Q: What does HSE06 give for the P_Se defect in Zn3BeSe4 [P-43m] (site fraction 1/16)?
A: The calculated largest gap near EF is 2.855 eV and the calculated gap between the highest occupied and lowest unoccupied levels is 0.000 eV.

Task: estimate the WC result for RbHg2F5 [Immm].
Answer: calculated largest gap near EF 1.325 eV and calculated gap between the highest occupied and lowest unoccupied levels 1.325 eV

Q: What does r2SCAN give for the As_P defect in SnZn2SiP4 [I-4] (site fraction 1/16)?
A: The calculated largest gap near EF is 1.439 eV and the calculated gap between the highest occupied and lowest unoccupied levels is 1.439 eV.

Task: estimate the DD-r²SCANH result for orthorhombic InS [Pnnm].
Answer: calculated largest gap near EF 1.761 eV and calculated gap between the highest occupied and lowest unoccupied levels 1.761 eV
Experimentally, it has a band gap of 1.9 eV (single crystal, 300 K, optical measurements).

Task: estimate the HSE06 result for the Al_i× defect in AlIn3AsSb3 [C2] (48-site supercell).
Answer: calculated largest gap near EF 0.216 eV and calculated gap between the highest occupied and lowest unoccupied levels 0.000 eV

Q: What does r²SCAN0 give for the Sc_Cu defect in triclinic WCuO4 (site fraction 1/4) (remark: not the ground state; doubtful)?
A: The calculated largest gap near EF is 2.037 eV and the calculated gap between the highest occupied and lowest unoccupied levels is 2.037 eV.
When undoped WCuO4 (P-1) is measured, the band gap is 2.3 eV.

Q: What does PBEsol0 give for Se substituting for Te (next to 3 Sb) in BiSb2Te3 [P-3m1] (1 in 24) (remark: doubtful)?
A: The calculated largest gap near EF is 0.463 eV and the calculated gap between the highest occupied and lowest unoccupied levels is 0.463 eV.

Task: estimate the optB88-vdW result for In2GaP3 [P21].
Answer: calculated largest gap near EF 0.695 eV and calculated gap between the highest occupied and lowest unoccupied levels 0.695 eV

Q: What does HSE06 give for the As_O defect (site 3 of 4) in Li2B4O7 [I4_1cd] (site fraction 1/28)?
A: The calculated largest gap near EF is 2.846 eV, the calculated gap between the highest occupied and lowest unoccupied levels is 2.403 eV, the net μ_spin per cell is 1 μ_B and the maximum spin magnetic moment on a single atom is 0.255 μ_B.
Measurements on undoped Li2B4O7 (I41cd) find an optical gap of 7.3 eV (absorption edge).

Task: estimate the HISS result for ZnBeI4 [C2].
Answer: calculated largest gap near EF 4.573 eV and calculated gap between the highest occupied and lowest unoccupied levels 4.573 eV

Task: estimate the HISS result for Sb3AsSe6 [P2_1/m].
Answer: calculated largest gap near EF 0.556 eV and calculated gap between the highest occupied and lowest unoccupied levels 0.556 eV

Q: What does HSE06 give for Zn substituting for Co in a sheet of CoAlCl6 (1 in 4) (remark: doubtful: the result may owe much to the strain of another method's geometry)?
A: The calculated largest gap near EF is 2.658 eV and the calculated gap between the highest occupied and lowest unoccupied levels is 0.174 eV.

Task: estimate the HSE06 result for the Co_Ni defect in BiNiAsO5 [P-1] (site fraction 1/4).
Answer: calculated largest gap near EF 3.972 eV, calculated gap between the highest occupied and lowest unoccupied levels 3.972 eV, net μ_spin per cell 9 μ_B and maximum spin magnetic moment on a single atom 2.693 μ_B

Task: estimate the DD-RSH-CAM result for the Cd_Al defect (4-fold site) in AlInMgO4 [Cm] (site fraction 1/4).
Answer: calculated largest gap near EF 3.384 eV, net μ_spin per cell 1 μ_B and maximum spin magnetic moment on a single atom 0.541 μ_B

Task: estimate the PBEsol result for V4Lu4SeO15 [P1].
Answer: calculated largest gap near EF 1.070 eV and calculated gap between the highest occupied and lowest unoccupied levels 1.070 eV

Task: estimate the HSE06+SOC result for the Vac_Na× defect in CrNaSe2 [P-3m1] (36-site supercell).
Answer: calculated largest gap near EF 0.937 eV, net μ_spin per cell 26 μ_B, maximum spin magnetic moment on a single atom 3.198 μ_B and magnitude of the largest atomic orbital magnetic moment 0.043 μ_B

Task: estimate the HSE06 result for the Y_Mg defect (12-fold site) in MgB7 [Imma] (site fraction 1/4).
Answer: calculated largest gap near EF 1.022 eV and calculated gap between the highest occupied and lowest unoccupied levels 0.000 eV
In the lab, undoped MgB7 (Imma) shows a band gap of 1.9 eV (single crystal, UV-vis spectroscopy).

Task: estimate the TM result for Pt substituting for Si in wadsleyite (Mg2SiO4) [Imma] (1 in 8).
Answer: calculated largest gap near EF 1.999 eV and calculated gap between the highest occupied and lowest unoccupied levels 0.701 eV
When undoped Mg2SiO4 (forsterite, Pnma) is measured, the band gap is 8.7 eV (300 K, normal-incidence specular reflectance).

Task: estimate the PBEsol result for the Vac_Ga× defect in Ga2Sr3As4 [C2/c] (36-site supercell).
Answer: calculated largest gap near EF 0.523 eV and calculated gap between the highest occupied and lowest unoccupied levels 0.000 eV

Task: estimate the HSE06 result for the Nb_Ti defect in BiAlNi2Ti2 [I-42d] (site fraction 1/8).
Answer: calculated largest gap near EF 0.651 eV and calculated gap between the highest occupied and lowest unoccupied levels 0.000 eV

Q: What does HSE06 give for AlZnSiN3 [P1]?
A: The calculated largest gap near EF is 4.884 eV and the calculated gap between the highest occupied and lowest unoccupied levels is 4.884 eV.

Q: What does r²SCANh give for Mo substituting for Cr in Rb3CrO8 [I-42m] (1 in 4)?
A: The calculated largest gap near EF is 2.622 eV, the calculated gap between the highest occupied and lowest unoccupied levels is 2.622 eV, the net μ_spin per cell is 4 μ_B and the maximum spin magnetic moment on a single atom is 1.210 μ_B.

Task: estimate the HSE06 result for the Gd_Nb defect (site 2 of 2) in NbBiO4 [P-1] (site fraction 1/4) (remark: doubtful).
Answer: calculated largest gap near EF 2.614 eV
Experiment gives NbBiO4 (P-1) an optical gap of 3.36 eV (at an unstated temperature, by diffuse reflectance, on a polycrystal).

Task: estimate the HSE06 result for the Gd_Sr defect (4-fold site) in HfSrO3 [Cmcm] (site fraction 1/8).
Answer: calculated largest gap near EF 5.291 eV and calculated gap between the highest occupied and lowest unoccupied levels 0.000 eV
When undoped HfSrO3 (cubic perovskite, Pm-3m) is measured, the band gap is 6.1 eV.